DFT results

Formula	Space group	System	Functional	Calculated band gap [eV]	measured
Cs2HgF4	I4/mmm	+3% equibiaxial strain in (001), other strain components zero	DFT-LDA	2.14	-
Mg2CdGe3O6	Cm	-	HSE06@PBE	2.42	-
Sn2HgSeTe2	P-3m1	-1% isotropic strain within the (0001) plane	revPBE	0.00	-
AgLiSb2F12	R-3m	at 10 GPa	HSE06@PBE	3.63	-
Ga3AlAs4	Pm	+2% biaxial strain in the (001) plane, other dimensions held	HSE06@PBE	1.17	Ga0.75Al0.25As (alloy, F-43m): band gap 1.81 eV (film, 300 K, direct, reflectivity)
BiSb3Se3Te3	R3m	-0.8% uniaxial strain along [100]	B3LYP	0.95	-
HfZrO4	Pc	at 4.5 GPa	HSEsol	5.33	-
zinc-blende GaAs	F-43m	+3% uniaxial strain along [110], other dimensions held	LDA (VWN)	0.00	unstrained GaAs (zincblende, F-43m): band gap 1.42 eV (300 K, spectroscopic ellipsometry)